Compound & Space group & System & expt. & Method & Remark & Result \\
\hline
lithium aluminum chloride & - & two-dimensional structure & - & DFT (PBE) & - & CBM depth below vacuum 3.05 eV \\
Cd3Se2Te & P3m1 & +1.5% uniaxial strain along [0001] & - & DFT (PBEsol) & - & a 4.382 angstrom; c-axis lattice parameter 10.95 angstrom; density 5.682 g/cm3; mean nearest-neighbor separation 2.671 angstrom; shortest Se–X distance (X in the first shell) 2.638 angstrom; longest Se bond length in the first coordination shell 2.670 angstrom \\
elemental silver & No. 225 & - & volume = 17.05 Å³/atom (293 K, diffraction) & DFT (PBEsol) & - & atomic volume 16.6 Å³/atom \\
InAlSb2 & R3m & - & - & DFT (PBE) & - & density 4.822 g/cm3; mean nearest-neighbor separation 2.737 angstrom; a 4.542 angstrom; c-axis lattice parameter 22.28 angstrom; average distance from the In site to its 4 nearest neighbors 2.834 angstrom \\
AlB₃P₄ & No. 44 & - & - & DFT-LDA & - & calculated min. direct gap 0.841 eV \\
Ti₄Cu₅Ni & No. 123 & - & - & DFT (PBE) & doubtful & largest atomic spin magnetic moment 0.597 μB \\
Zn₂SnGeO₆ & No. 146 & (0001) plane strained biaxially by -0.75% & - & DFT (PBE) & - & lattice strain perpendicular to the (0001) planes 0.632 % \\
GaAl₃AsSb₃ & No. 8 & +2% (100) biaxial strain, out-of-plane dimension fixed & - & HSE06@PBE & - & calculated min. direct gap 0.774 eV \\
Cs & Im-3m & +3% biaxial strain in the (111) plane & - & PBE+SOC & doubtful & strain energy Es 5.423 meV atom⁻¹ \\
MgCdS₂ & No. 156 & using the MgCdSe₂ cell parameters & - & HSE06@PBE & - & calculated min. direct gap 2.369 eV \\
HfTaC2 & P-4m2 & -1% biaxial strain in the (100) plane & - & vdW-DF & - & DOS within ~0.2 eV of EF 0.345 states/eV per atom; average vF 5.768 10⁵ m/s; strain energy Es 2.785 meV atom⁻¹; ⟨σ∥⟩ (tension positive) -2.908 GPa \\
TiNbN₂ & No. 123 & under uniaxial strain of +1% in the [100] direction & - & rVV10 & - & atomic volume 10.5 Å³/atom \\